Simulation summary

InAlP2 (space group P3m1) by GFN1-xTB (tight binding) => average volume per atom 24 A^3/atom
Mg₂Cd₂TeSe₃ (space group No. 8) by HSE06 hybrid DFT => average volume per atom 29 A^3/atom
GeAs₂S₂Te₂ (space group No. 25), at 0.5 gigapascals by PET-OMAD-S (machine-learned potential) => average volume per atom 24 A^3/atom
MgTaAu₆ (space group No. 123), (100)-plane biaxial strain: +1.2% by HSE06 hybrid DFT => average volume per atom 18 A^3/atom
TiNb4 (space group C2/m) by HSEsol => average volume per atom 17 A^3/atom
LaPtSi₂ (space group No. 63) by DFT (PBEsol) => average volume per atom 19 A^3/atom
SnNb2O6 (space group C2/c), -3.6% uniaxial strain along [100] by PET-MAD-S 1.6 (machine-learned potential) => average volume per atom 13 A^3/atom; vs expt.: unstrained SnNb2O6 (C2/c): volume 12.87 Å³/atom (diffraction)
Fe₃Co (space group No. 71) by DFT (PBEsol) => average volume per atom 11 A^3/atom
NiAg₂Mn₂O₆ (space group No. 146), at 2 gigapascals by DFT (PBEsol) => average volume per atom 11 A^3/atom
FeBiO3 (space group Pm-3m) by PET-OMat-S (machine-learned potential) (remark: not the ground state) => average volume per atom 12 A^3/atom; vs expt.: FeBiO3 (R3c): volume 12.46 Å³/atom (298 K, diffraction)
antifluorite Mg₂C, uniaxial strain ε = +2% along [111] by r2SCAN meta-GGA => average volume per atom 13 A^3/atom
Ag₃NbS₃Se (space group No. 160) by HSE06 hybrid DFT => average volume per atom 29 A^3/atom
CrSi (space group No. 221) by r2SCAN meta-GGA => average volume per atom 12 A^3/atom; vs expt.: CrSi (P213): volume 12.33 Å³/atom (diffraction)
Hg₂Zn₂S₃Te (space group No. 160), (112̄0)-plane biaxial strain: +1% by SOGGA => average volume per atom 24 A^3/atom
Cr₇Ge (space group No. 200) by DFT-LDA => average volume per atom 11 A^3/atom
Ba₂Al₂O₅ (space group No. 123) by HSE06 hybrid DFT => average volume per atom 13 A^3/atom